Computed values

- BaCaTi2O6 (space group I-42m), +3.6% biaxial strain in the (100) plane, other dimensions held: DFT-PBEsol (remark: doubtful) energy relative to the unstrained structure 38.70 meV/atom
- LaAl6 (space group Pm-3m): PET-MAD-S 1.6 (machine-learned potential) (remark: doubtful: the cell is unstable against strain in DFT) single-crystal elastic constant C11 87.41 GPa, single-crystal elastic constant C12 16.58 GPa, single-crystal elastic constant C44 -28.68 GPa
- Na3NbO8 (space group I-42m), under biaxial strain of -1% in the (001) plane: HSE06@PBE computed bandgap energy 5.15 eV
- TaMo2B6 (space group P6/mmm), shear strain of +4.5% between the [11-20] and [1-100] directions: SCAN computed bandgap energy 0.00 eV
- Co2NiSi6 (space group I4/mmm), +2% uniaxial deformation along [110]: DFT (r2SCAN) average DOS within approximately ±0.2 eV of the Fermi level 0.234 states/eV per atom
- HfZrN (space group Cmmm), +1% uniaxial strain along [010]: PET-OMat-S (machine-learned potential) lowest optical-branch frequency at the BZ center (negative for an imaginary mode) -81.93 cm⁻¹
- CaMg4Y (space group F-43m): DFT (r2SCAN) computed bandgap energy 0.00 eV
- Al12As9SbP2 (space group Pm), under biaxial strain of +2.4% in the (010) plane: GFN1-xTB (tight binding) mean atomic volume 22.5 Å3/atom
- TaWSe4, free-standing 2D crystal, in the unit cell of TaWS4: DFT-PBE average DOS within approximately ±0.2 eV of the Fermi level 0.664 states/eV per atom
- MoSi2-type Au2Al: LAK average DOS within approximately ±0.2 eV of the Fermi level 0.217 states/eV per atom, avg. Fermi velocity vF 12.62 10⁵ m/s
- Pb2RuSnO6 (space group P4/mmm): rSCAN (remark: doubtful: it includes the strain energy of another functional's geometry) E_f -1.34 eV atom⁻¹
- TiSiC2 (space group P3m1), under biaxial strain of +1% in the (0001) plane: MACE-MPA-0 (machine-learned potential) energy relative to the unstrained structure 2.666 meV/atom, mean in-plane stress σ∥ (positive = tensile) 3.540 GPa
- SnCdO2 (space group P4mm), at 2 GPa: rev-vdW-DF2 ΔV/V -4.619 %
- S (space group Pmma): MACE-MPA-0 (machine-learned potential) (remark: doubtful: it relaxed to a cell whose proportions differ from the given one's by over 8%) modulus of rigidity (Hill average) 10.51 GPa, VRH-averaged elastic modulus E 26.88 GPa, polycrystalline Poisson's ratio ν (Hill average) 0.279, polycrystalline longitudinal elastic wave velocity vl 3.836 km s⁻¹, transverse acoustic velocity vT in polycrystalline form 2.124 km s⁻¹, Debye characteristic temperature from elastic data 248.2 K; vs measured: S (Fddd): Young's modulus 19.5 GPa, Debye temperature 188 K (with the velocities taken at room temperature, from ultrasonic velocities, on a single crystal); S (amorphous, glassy): Poisson's ratio 0.379 (273 K); S (orthorhombic, Fddd): shear modulus 5.3 GPa (single crystal, 298 K, isotropic average)
- Zr2TlC (space group P63/mmc): DFT (LDA) mean atomic volume 17.6 Å3/atom
- CuGeSeTe (space group P4/mmm): PET-OMat-S (machine-learned potential) incompressibility 65 GPa
- SrSO3 (space group P21/m): HSE06@PBE computed bandgap energy 5.93 eV
- Hf2SnSiO8 (space group I-4m2), +4.5% biaxial strain in the (100) plane, other dimensions held: r²SCAN+D3(BJ)-ATM computed lowest direct band-gap energy E_dir 3.350 eV
- YScSi2O7 (space group C2/c), ordered, space group C2, 33% unlike pairs: DFT (r2SCAN) electron band mass 2.79 m_0
- Ti2CN (space group Pmmn), +0.8% uniaxial deformation along [100]: MACE-MPA-0 (machine-learned potential) energy relative to the unstrained structure 0.960 meV/atom, tension-positive uniaxial stress 3.923 GPa
- In4GaAlAs6 (space group P3m1): SCAN (remark: doubtful: it includes the strain energy of another functional's geometry) E_f -0.36 eV atom⁻¹
- arsenopyrite FeAsS, shear strain of +2.25% between the [100] and [010] directions: hybrid DFT (HSE06) computed lowest direct band-gap energy E_dir 1.766 eV; vs measured: unstrained FeAsS (P21/c): band gap 0.78 eV
- Al2Cu (space group C2/m), +1% biaxial strain in the (001) plane: EAM (force field) energy relative to the unstrained structure 2.895 meV/atom, mean in-plane stress σ∥ (positive = tensile) 3.364 GPa
- TaNbVN3 (space group P-6m2), ordered, space group P-6m2, 0% unlike pairs: DFT (r2SCAN) average DOS within approximately ±0.4 eV of the Fermi level 0.135 states/eV per atom, energy relative to the P3m1 ordering 1.935 meV/atom